We ran DFT-PBEsol on Li3Nb3Fe2OsSn3 (space group Imm2) and found that its K0 is 164 GPa. We ran DFT-PBEsol on RbBa2O6At (space group R-3) and found that its static εr is 12.8. We ran DFT-r2SCAN on CaCuGeSi2 (space group I4mm) and found that its electron-phonon resistivity at 300 K is 20.3 uOhm cm. We ran GLLB-SC on ordered CaAs0.25P2.75 (space group P1) (biaxial ε∥ = +1%, (100) plane) and found that its theoretical min. direct gap is 2.241 eV. We ran DFT-HSE06 on BaRh2As (space group R-3m) (on the lattice of BaRh2Sb) (remark: without LO-TO splitting) and found that its highest Γ-point phonon frequency is 174 cm^-1. When NaBaAlH6 (space group F-43m) is calculated with DFT-HSE06, the electron effective mass m* is 0.41 m_0. We ran RPA@r2SCAN on NiAsTe (space group P3m1) (remark: doubtful: it includes the strain energy of another functional's geometry) and found that its formation energy is -0.11 eV atom⁻¹. We ran DFT-HSE06 on NbW2AlN4 (space group P3m1) and found that its theoretical energy gap is 0.00 eV. When CoPtSe4 (space group P2/m) is calculated with rVV10, the formation energy is -0.31 eV atom⁻¹. When TlSbF4 (space group C2) (+2% (001) biaxial strain, out-of-plane dimension fixed) is calculated with DFT-PBEsol (remark: doubtful: it relaxed to a cell whose proportions differ from the given one's by over 8%; without LO-TO splitting), the highest Γ-point phonon frequency is 485 cm^-1. When hexagonal beta-CuCNS is calculated with DFT-r2SCAN, the lowest zone-center optical phonon frequency (negative if imaginary) is 26.53 cm^-1, the mean high-frequency relative permittivity is 4.587, the zero-frequency electronic refractive index (directional average) is 2.142 and the birefringence (ne − no) is 0.562. We ran DSH on Al2BAs3 (space group I-4m2) (+1.5% (001) biaxial strain, out-of-plane dimension fixed) and found that its theoretical energy gap is 1.54 eV. We ran WC on ordered SrSe0.25S0.75 (space group Pm-3m) and found that its average volume per atom is 27.7 Å3/atom. When Pt2AgAu (space group P2/m) (biaxial ε∥ = -1%, (001) plane) is calculated with DFT-HSE06, the electronic DOS in a window of about ±0.2 eV centered on the Fermi energy is 0.333 states/eV per atom, the average band velocity magnitude at EF is 8.999 10⁵ m/s, the strain energy is 3.673 meV/atom and the average of the two in-plane principal stresses (tension taken as positive) is -3.944 GPa. We ran DFT-r2SCAN on Ta3Au2 (space group I4/mmm) and found that its average volume per atom is 17.6 Å3/atom. When Mg6SO3Se2 (space group P1) (at p = 6 GPa) is calculated with B3PW91, the theoretical min. direct gap is 4.456 eV. When Li2S (space group Pnma) is calculated with DFT-PBEsol (remark: without LO-TO splitting), the highest Γ-point phonon frequency is 471 cm^-1. Experiment gives Li2S (Fm-3m) a highest zone-centre phonon of 373 cm⁻¹ (powder, Raman spectroscopy). When Sc6Bi2SbS3 (space group C2/m) (-1.6% uniaxial strain along [010]) is calculated with DFT-r2SCAN, the electronic DOS in a window of about ±0.4 eV centered on the Fermi energy is 0.475 states/eV per atom, the strain energy is 1.869 meV/atom and the axial stress under uniaxial loading (tensile positive) is -1.734 GPa. When Cu3In2ScO6 (space group C2/m) is calculated with PET-OMat-S (machine-learned potential), the average volume per atom is 13.9 Å3/atom. We ran DFT-PBEsol on Li3SiF7 (space group Cm) and found that its first-shell ⟨d⟩ at the Li site is 2.329 angstrom. When anatase HfO2 (at p = 3 GPa) is calculated with r2SCAN-L, the average volume per atom is 13.7 Å3/atom. In experiments on HfO2 (P21/c) at ambient pressure, the volume is 11.53 Å³/atom (diffraction). When Sc2Cd (space group P63/mmc) is calculated with DFT-PBEsol, the K0 is 70 GPa. When rhombohedral V2O3 (ε_[0001] = +1.6%, uniaxial) is calculated with SOGGA11, the magnetization M is 0.46 μ_B/atom. When ordered MgS0.8Se0.2 (space group I4/mmm) is calculated with DFT-PBEsol (remark: without LO-TO splitting), the highest Γ-point phonon frequency is 347 cm^-1.